DFT results

crystal; symmetry; case; theory; remark; result; measured
BiVC2; P63mc; -2.4% biaxial strain in the (0001) plane; SevenNet-0+D3(BJ) (machine-learned potential); doubtful: it relaxed to a cell whose proportions differ from the given one's by over 8%; volume per atom 14 Å3/atom; -
Pd2NiGe2Si; P-4m2, #115; biaxial ε∥ = -1.2%, (001) plane; PBEsol; -; (001) out-of-plane strain 1.303 %; -
cubic cesium cadmium chloride; Pm-3m, #221; -; PBEsol+D3; -; volume per atom 28 Å3/atom; volume = 28.12 Å³/atom (diffraction)
Ir2PtNiSi4; Pm, #6; -; PW91; -; density of states N(E) averaged over approximately EF ± 0.2 eV 0.192 states/eV per atom; -
Ru3AuAlB7; Pm, #6; ε_biax = +2% in the (001) plane, all other strains zero; PBEsol; -; "mean NN distance 2.000 angstrom; shortest B nearest-neighbour distance 1.775 angstrom; longest B bond length in the first coordination shell 2.258 angstrom"; -
InGa7Se4S4; Cm, #8; -2% [010] uniaxial strain; PBE+D3; -; computed Eg 1.1 eV; -
BaNi2PAs; I4mm, #107; -; LDA; -; volume per atom 18 Å3/atom; -
NbSbBr; P-6m2; +0.5% biaxial strain in the (0001) plane; rev-vdW-DF2; -; "density of states N(E) averaged over approximately EF ± 0.2 eV 0.694 states/eV per atom; strain-induced change in total energy 0.324 meV/atom; mean in-plane stress σ∥ (positive = tensile) 0.673 GPa"; -
WHfTe4; -; 2D slab, isotropic in-plane strain of +1.5%; PBE; -; WF 5.1 eV; -
Ca2HfZrS6; R3, #146; under 4 GPa; PBE; -; volume per atom 23 Å3/atom; -
HgZn3S3Te; Cm; +0.75% uniaxial strain along [001]; MACE-MPA-0 (machine-learned potential); -; volume per atom 24 Å3/atom; -
In2GaAs3; Imm2; -1% biaxial strain in the (001) plane; PBE+D3(BJ); -; volume per atom 26 Å3/atom; -
SbTe; Fm-3m, #225; R-3m before relaxation; PBE+D3(BJ); -; computed Eg 0.0 eV; -
ScCu2AlO4; P-3m1, #164; lattice parameters set to ScCu2GaO4 values; PBEsol; -; computed Eg (direct) 2.023 eV; -
Ba2LaCu3O7; Pmmm; +3% biaxial strain in the (001) plane, other dimensions held; PET-OMat-S (machine-learned potential); -; "strain-induced change in total energy 21.47 meV/atom; mean in-plane stress σ∥ (positive = tensile) 7.457 GPa"; -
LuVGe4; F222, #22; -; WC; doubtful: it includes the strain energy of another functional's geometry; ΔEf -0.3 eV/atom; -